DFT results

In experiments on LaPtBN (P4/nmm), the band gap is 0 eV (a metal, no gap). When tetragonal LaPtBN in P4/nmm is calculated with DFT-r2SCAN, the calculated Eg is 0.00 eV.
When trigonal TiSi5C6 in P3m1 is calculated with DFT-r2SCAN (remark: without LO-TO splitting), the highest Γ-point phonon frequency is 917 cm⁻¹.
When trigonal RbScGeCl6 in P312 (biaxial ε∥ = -0.75%, (10-10) plane) is calculated with GAM, the average volume per atom is 31.7 Å³/atom.
In the lab, GeO2 (P42/mnm) shows a volume of 9.26 Å³/atom (diffraction). We ran DFT-r2SCAN on tetragonal GeO2 in I4/m and found that its average volume per atom is 11.4 Å³/atom.
We ran DFT-PBEsol on Ti4AgC2Sb in P-6m2 and found that its lowest zone-center optical phonon frequency (negative if imaginary) is 63.42 cm⁻¹, its ρph(300 K) in the ab plane is 28.28 micro-ohm cm, its c-axis electron-phonon resistivity at 300 K is 43.31 micro-ohm cm and its electronic MFP λe (T = 300 K) is 5.512 nm.
When tetragonal LaEr2Al in P4/mmm is calculated with DFT-PBEsol (remark: doubtful), the D(E) averaged from about 0.2 eV below to about 0.2 eV above EF is 3.366 states/eV per atom.
When rhombohedral InGa5Sb6 in R3 (biaxial ε∥ = +1%, (0001) plane) is calculated with DFT-HSE06, the average volume per atom is 30.3 Å³/atom.
We ran PET-MAD-S 1.6+D3(BJ) (machine-learned potential) on orthorhombic Ra2SrSe3 in Immm and found that its average volume per atom is 36.3 Å³/atom.
When RbTaF6 in Fm-3m (+1% uniaxial strain along [001]) is calculated with SG4 (remark: without LO-TO splitting), the highest Γ-point phonon frequency is 680 cm⁻¹.
When rhombohedral Pb2AsI in R-3m is calculated with DFT-PBEsol, the D(E) averaged from about 0.2 eV below to about 0.2 eV above EF is 0.067 states/eV per atom, the polycrystalline shear modulus in the Voigt-Reuss-Hill approximation is 19.93 GPa, the polycrystalline Young's modulus (Hill) is 51.04 GPa, the elastic tensor component C11 is 66.70 GPa, the elastic tensor component C12 is 22.50 GPa and the elastic tensor component C13 is 28.66 GPa.
We ran DFT-HSE06 on Y2ScInN4 in Pmmm and found that its formation enthalpy is -1.31 eV atom⁻¹.
When cubic Ti3PtN in Pm-3m (lattice fixed to that of Cr3PtN) is calculated with DFT-PBEsol, the lowest zone-center optical phonon frequency (negative if imaginary) is 192.0 cm⁻¹.
We ran DFT-r2SCAN on tetragonal Ti3C2N in I4/mmm and found that its elastic tensor component C33 is 563.8 GPa, its elastic tensor component C44 is 212.4 GPa, its Poisson's ratio νH in the Hill approximation is 0.195, its longitudinal wave velocity of the polycrystalline aggregate is 10.48 km s⁻¹, its transverse wave speed cT in a polycrystalline solid is 6.456 km s⁻¹ and its Debye temperature from elastic constants is 986.4 K.
We ran DFT-HSE06 on orthorhombic BeHg2O3 in Imm2 and found that its calculated Eg^dir is 0.493 eV.
We ran DFT-r2SCAN on tetragonal ZnAlBSe4 in I-4 (lattice fixed to that of ZnAlBS4) and found that its static dielectric constant κ is 8.4.
When tetragonal NbPt2Ni in I-4m2 is calculated with DFT-PBEsol, the Debye temperature from elastic constants is 354.2 K.